Calculated properties

Compound	Symmetry	System	Theory	Result	lab value
orthorhombic In7AlAs8	Pmm2	-	HSE	theoretical E_g^dir 0.669 eV	-
monoclinic manganese phosphorus trisulfide (MnPS3)	C2/m	(001) in-plane biaxial strain of +2.4%, no out-of-plane cell relaxation	rev-vdW-DF2	maximum atom-resolved spin moment 4.202 μB; energy relative to the unstrained structure 8.801 meV/atom; mean biaxial stress (tension positive) 2.958 GPa	unstrained MnPS3 (monoclinic layered, antiferromagnetic, C2/m): ordered moment = 4.43 μB (for Mn, neutron powder diffraction)
orthorhombic Fe3CoB2	Fmm2	biaxial ε_∥ = -0.8%, (010) plane	DFT-LDA	theoretical bandgap 0.00 eV	-
Na2Mn3VO8	R-3m	-	GGA-PBEsol	net magnetic moment μ 0.72 Bohr magnetons per atom	-
Cu2MnSnO4	I-42m	-	r²SCAN	net magnetic moment μ 0.59 Bohr magnetons per atom	-
3R-copper aluminum oxide	-	-	GGA-PBE	theoretical bandgap 1.97 eV	-
RbNa3Mn2F12	P-4m2	-	PBE+U	heat of formation -2.79 eV atom⁻¹	-
orthorhombic La2CdGa	Amm2	-	GGA-PBE	heat of formation -0.39 eV atom⁻¹	-
trigonal Mg2ZnO3	P-3m1	-	GGA-PBEsol	theoretical E_g^dir 2.268 eV	-
tetragonal La2TiRuO6	P4/mmm	-	GGA-PBE	density of states within about 0.2 eV of the Fermi energy 0.246 states/eV per atom	-
Cd3ZnSe4	R-3m	-	PET-OMat-S (machine-learned potential)	heat of formation -0.45 eV atom⁻¹	-
rock-salt LaP	Fm-3m	+3.6% shear strain between [110] and [001]	GGA-PBEsol	energy relative to the unstrained structure 3.484 meV/atom; shear stress 1.167 GPa	-